Calculated properties

Q: What does DFT (r2SCAN) give for FrRbTeF6 [P3, no. 143]?
A: The Eg (r2SCAN, no SOC) is 5.25 eV.

Task: estimate the DFT (r2SCAN) result for Cs2Cu2HfSe4 [C222].
Answer: Eg (r2SCAN, no SOC) 2.07 eV

Q: What does DFT (r2SCAN) give for AgCuS [Cmcm, no. 63]?
A: The Eg (r2SCAN, no SOC) is 0.40 eV.
When AgCuS (room-temperature orthorhombic (beta), Cmc21) is measured, the band gap is 1.25 eV (powder, 300 K, diffuse reflectance).

Task: estimate the DFT (r2SCAN) result for TeOF2 [Pca2_1, no. 29].
Answer: Eg (r2SCAN, no SOC) 3.88 eV

Q: What does DFT (r2SCAN) give for InSbSe3 [Cmc2_1, no. 36]?
A: The Eg (r2SCAN, no SOC) is 0.47 eV.
Measurements on InSbSe3 (α, orthorhombic) find a band gap of 1.1 eV.

Q: What does DFT (r2SCAN) give for LiPH2Se2 [C2/m, no. 12]?
A: The Eg (r2SCAN, no SOC) is 1.87 eV.

Task: estimate the DFT (r2SCAN) result for K4MgF6 [R-3c].
Answer: Eg (r2SCAN, no SOC) 7.01 eV

Q: What does DFT (r2SCAN) give for FrNiPS4 [I4/mcm, no. 140]?
A: The Eg (r2SCAN, no SOC) is 1.27 eV.

Q: What does DFT (r2SCAN) give for Rb2LiAlBr6 [P-3m1, no. 164]?
A: The Eg (r2SCAN, no SOC) is 3.80 eV.

Q: What does DFT (r2SCAN) give for K2PbIn2O6 [C2/m, no. 12]?
A: The Eg (r2SCAN, no SOC) is 2.20 eV.

Task: estimate the DFT (r2SCAN) result for ordered Hg0.5Zn0.5Te [Pmn2_1, no. 31].
Answer: Eg (r2SCAN, no SOC) 0.51 eV

Q: What does DFT (r2SCAN) give for kesterite Ag2ZnGeS4 [I-4, no. 82]?
A: The Eg (r2SCAN, no SOC) is 1.46 eV.
When Ag2ZnGeS4 (tetragonal, I-42m) is measured, the band gap is 2.5 eV.

Q: What does DFT (r2SCAN) give for BaMoO4 [C2/m, no. 12]?
A: The Eg (r2SCAN, no SOC) is 4.29 eV.
Experiment gives BaMoO4 (scheelite, I41/a) an optical gap of 4.47 eV (powder, ball-milled 30 min at 850 rpm, crystallite size 27 nm, UV-Vis absorption).

Task: estimate the DFT (r2SCAN) result for BiNbO4 [C2/c].
Answer: Eg (r2SCAN, no SOC) 2.53 eV
Experimentally, BiNbO4 (Pnna) has an optical gap of 3.08 eV (at an unstated temperature, by diffuse reflectance, on a polycrystal).

Task: estimate the DFT (r2SCAN) result for C15H10AgN5O4 [P21].
Answer: Eg (r2SCAN, no SOC) 2.61 eV

Q: What does DFT (r2SCAN) give for C10H8N2O4Zn [P-1, no. 2]?
A: The Eg (r2SCAN, no SOC) is 3.06 eV.

Task: estimate the DFT (r2SCAN) result for C12H8BrF3N2O3 [P-1].
Answer: Eg (r2SCAN, no SOC) 2.40 eV

Q: What does DFT (r2SCAN) give for Fr2Ni3S4 [Fmmm, no. 69]?
A: The Eg (r2SCAN, no SOC) is 1.14 eV.

Task: estimate the DFT (r2SCAN) result for SrMgHgF6 [P-31c, no. 163].
Answer: Eg (r2SCAN, no SOC) 3.77 eV

Q: What does DFT (r2SCAN) give for Na2CuMgBr5 [Cmc21]?
A: The Eg (r2SCAN, no SOC) is 2.30 eV.

Q: What does DFT (r2SCAN) give for BeIn2S4 [I-42m, no. 121]?
A: The Eg (r2SCAN, no SOC) is 2.18 eV.

Task: estimate the DFT (r2SCAN) result for Rb3Nb2S11 [P21/c].
Answer: Eg (r2SCAN, no SOC) 1.71 eV

Task: estimate the DFT (r2SCAN) result for CsBaSiO3(OH) [P21].
Answer: Eg (r2SCAN, no SOC) 4.34 eV

Q: What does DFT (r2SCAN) give for Rb2NaTlCl6 [P2_1/c, no. 14]?
A: The Eg (r2SCAN, no SOC) is 2.68 eV.